DFT (PBE) run on A15 vanadium-gallium, treated as non-magnetic finished: unit-cell edge length a = 4.797 Å, calculated density = 6.694 g cm⁻³, ⟨dNN⟩ = 2.469 Å; vs experiment: V3Ga (A15, Pm-3n): a = 4.817 Å; V3Ga (Pm-3n): density 6.64 g/cm³ (x-ray lattice parameters)
DFT (PBEsol) run on AgCu2Sb (#216), under an applied pressure of 4 GPa finished: volume per atom = 16 Å^3/atom
GFN1-xTB (tight binding) run on boron nitride (BN) (#42), -3% [010] uniaxial strain finished: volume per atom = 9 Å^3/atom; vs experiment: unstrained BN (F-43m): volume 5.91 Å³/atom (diffraction)
DFT (PBEsol) run on MgZnAsCl (#156), under an applied pressure of 1.5 GPa finished: calculated band gap Eg = 0.0 eV
r²SCAN0 run on SiSSe (#156), sheared by +1.5% between the [1-100] and [0001] axes finished: calculated direct band gap = 3.128 eV
DFT (PBEsol) run on NaBiTi2O6 (P4/mmm) finished: E_form = -2.5 eV atom⁻¹
PBE+D3 run on Mg3Al2O6 (R3m) finished: volume per atom = 11 Å^3/atom
r²SCAN+D3(BJ) run on Hf2TiS6 (#12), +2% biaxial (001) strain at constant perpendicular cell length finished: reciprocal of the direction-averaged inverse hole effective mass = 0.779 mₑ, energy relative to the unstrained structure = 8.893 meV atom⁻¹, mean in-plane normal stress in the tension-positive convention = 3.428 GPa
PBE+U run on Sr4MnTaO8 (#65) finished: volume per atom = 15 Å^3/atom
r²SCAN+rVV10 run on ZrPdSe4 (#10), -1.2% [001] uniaxial strain finished: calculated band gap Eg = 0.0 eV
BLYP run on Si, sheet (remark: without LO-TO splitting) finished: maximum zone-center phonon frequency (no LO-TO splitting) = 564 cm^-1
DFT (PBEsol) run on GeTiO4 (#216) finished: volume per atom = 23 Å^3/atom
DFT (PBE) run on GaAlAs2 (#156) finished: calculated band gap Eg = 0.7 eV
r2SCAN meta-GGA run on In2BSb3 (#44), +1.2% [001] uniaxial strain finished: calculated band gap Eg = 0.0 eV
DFT (PBEsol) run on NaHgAs3O6 (#146) finished: elastic tensor component C11 = 41.32 GPa, elastic tensor component C12 = 28.00 GPa, elastic tensor component C13 = 9.69 GPa, elastic tensor component C33 = 48.99 GPa, elastic tensor component C44 = 3.18 GPa
DFT (PBEsol) run on NbW2SnSi5 (#8) finished: near-Fermi-level density of states (DOS, window half-width ≈ 0.2 eV) = 0.286 states/eV per atom